Formula	Space group	Case	Method	Calculated direct gap E_g,dir [eV]	expt.
K3InBr4	I4/mmm	(100) surface, 9.8 Å film	PBEsol	2.585	-
CaTaNO2	I4/mcm	-	HSE06	2.448	CaTaNO2 (orthorhombic perovskite, Pnma): band gap = 2.4 eV (powder, diffuse reflectance)
lithium sulfide (Li2S)	P6_3/mmc	(11-20) face, 7.8 Å thick film	HSE06@PBE	4.251	-
yttrium fluoride (YF3)	P-3c1	(0001) face, 6.9 Å thick film	HISS+SOC	10.20	-